DFT results

PBE+U predicts that Mg7EuRu4Fe in Imm2, no. 44 has a lattice constant a of 5.264 Å, a cell parameter along the b axis of 9.443 Å and a cell length c of 9.612 Å.
Experimentally, unstrained SrTiO3 (cubic perovskite, Pm-3m) has a smallest direct gap of 3.75 eV. HSE06 predicts that tausonite (strontium titanate) (+1% biaxial strain in the (111) plane) has a calculated lowest direct band-gap energy E_dir of 3.425 eV.
rev-vdW-DF2 gives Sn4AsF4Cl in Cm, no. 8 (+2% biaxial strain in the (010) plane) a calculated lowest direct band-gap energy E_dir of 0.670 eV.
In the lab, PbI2 (P-3m1) shows a band gap of 2.32 eV (298 K, direct). PBE0 gives 2H-lead iodide a calculated bandgap energy of 3.54 eV.
Experiment gives Al0.5Ga0.5N (alloy, P63mc) an electronic permittivity of 4.4 (film, in the basal plane, infrared ellipsometry). r²SCAN gives AlGaN2 in R-3m, no. 166 (on the lattice of ScGaN2) a lowest optical-branch frequency at the BZ center (negative for an imaginary mode) of -54.77 cm⁻¹, an orientationally averaged electronic relative permittivity εr,∞ of 6.957 and a polarization-averaged long-wavelength refractive index of 2.638.
PBE gives NbMo3 in Pm-3m, no. 221 (remark: without LO-TO splitting) a top zone-centre optical mode of 241 cm⁻¹.
PBEsol gives Ga2NP in P3m1, no. 156 (on the lattice of Al2NP) a VRH shear modulus G of 57.45 GPa, a Young's modulus (Voigt–Reuss–Hill average) of 150.5 GPa, a C11 of 201.5 GPa, a C12 of 98.05 GPa, a C13 of 77.59 GPa and a C33 of 284.5 GPa.
optB88-vdW gives cubic YSn3 a compression modulus of 58 GPa.
PBE+D3 gives InAl3N4 in Pm, no. 6 a calculated lowest direct band-gap energy E_dir of 1.986 eV.
In the lab, Si3N4 (P63/m) shows a highest zone-centre phonon of 1045 cm⁻¹ (beta, ceramic, 300 K, micro-Raman). PBEsol gives beta-silicon nitride (started as P63/m) (remark: without LO-TO splitting) a top zone-centre optical mode of 1040 cm⁻¹.
PBEsol gives Si3Sn in Cm an E_form of 0.33 eV per atom.
PBE gives Th2Zn17-type Nd2Fe15Ga2 an E_form of 0.00 eV per atom.
PET-OMat-S+D3(BJ) (machine-learned potential) gives AlB3P4 in P-6m2, no. 187 an average volume per atom of 18.2 Å³/atom.
PET-OMat-S (machine-learned potential) predicts that PrAuCd in P63/mmc, no. 194 has an E_form of -0.60 eV per atom.
PBE gives Hf3TiO8 in Amm2, no. 38 a D_calc of 8.844 g/cm^3, a mean nearest-neighbor separation of 2.003 Å, a lattice constant a of 3.563 Å, a cell parameter along the b axis of 7.100 Å, a cell length c of 10.56 Å and a ⟨d⟩ from the Ti site to its 4 NNs of 1.959 Å.
PBEsol gives Mg2H2GeO5 in Imm2, no. 44 a calculated bandgap energy of 3.68 eV.
PBE+D3(BJ) gives epsilon-indium monoselenide in P-6m2, no. 187 (-3% biaxial strain in the (0001) plane) an elastic strain energy of 14.52 meV/atom and an average in-plane stress (tensile positive) of -2.606 GPa.
LAK predicts that LuCoMnSi2 in I-4m2, no. 119 (on the lattice of PrCoMnSi2) has a magnetic moment per atom of 0.72 μ_B/atom.
PBE gives TiP in P63/mmc a density of states N(E) averaged over approximately EF ± 0.2 eV of 0.359 states/eV per atom.
PBEsol predicts that a 2D slab of MoReSe4 has a lattice constant a of 3.189 Å, a cell parameter along the b axis of 5.688 Å, a mean nearest-neighbor separation of 2.504 Å, a separation of the outermost nuclei along the surface normal of 3.586 Å, a shortest Se–neighbor distance in the first coordination shell of 2.486 Å and a maximum first-shell bond length around selenium of 2.578 Å.
PBEsol gives ScPb2NbO6 in Amm2, no. 38 a lattice constant a of 8.033 Å, a cell parameter along the b axis of 5.794 Å, a cell length c of 5.894 Å, a D_calc of 7.848 g/cm^3, a mean nearest-neighbor separation of 2.031 Å and a maximum first-shell bond length around lead of 2.450 Å.
Experiment gives BiFeO3 (R3c) at ambient pressure a density of 8.37 g/cm³. PBEsol gives BiFeO3 in R3m (at 8 GPa) a lattice constant a of 5.325 Å, a cell length c of 6.669 Å, a D_calc of 9.515 g/cm^3, a mean nearest-neighbor separation of 1.965 Å, a shortest O–neighbor distance in the first coordination shell of 1.880 Å and a maximum first-shell bond length around oxygen of 1.921 Å.
PBE gives GaAl5PSb4As in Pm, no. 6 (+0.75% biaxial strain in the (100) plane) an average volume per atom of 27.6 Å³/atom.
GW (G0W0@PBE) predicts that GaAlAs2 in P-4m2, no. 115 (-1.5% biaxial strain in the (001) plane) has a calculated bandgap energy of 1.70 eV.
PBE predicts that Ti7CN6 in R-3m, no. 166 (-2.4% uniaxial strain along [0001]) has an average volume per atom of 9.6 Å³/atom.
PBE+U gives Sr2HgMoO6 in Fm-3m (at 7.5 GPa) a calculated bandgap energy of 2.03 eV.
LDA gives a 2D slab of MoSSe an ionization potential (IP) of 5.90 eV.
PBEsol predicts that SnZrSi2O8 in I-4m2, no. 119 has an effective mass of electrons of 0.43 m0.
SevenNet-l3i5 (machine-learned potential) predicts that GaAl3O6 in R3, no. 146 (+1.2% biaxial strain in the (0001) plane) has an elastic strain energy of 4.057 meV/atom and an average in-plane stress (tensile positive) of 5.877 GPa.
r²SCAN predicts that fluorite-type LuH2 in Fm-3m has a compression modulus of 97 GPa.
PBEsol gives ScBa2Cu3O7 in Pmmm an E_form of -1.88 eV per atom.
LDA predicts that nickel monosilicide in Fm-3m, no. 225 (remark: doubtful: it includes the strain energy of another functional's geometry) has a relative total energy (P213 phase taken as zero) of 493.8 meV/atom.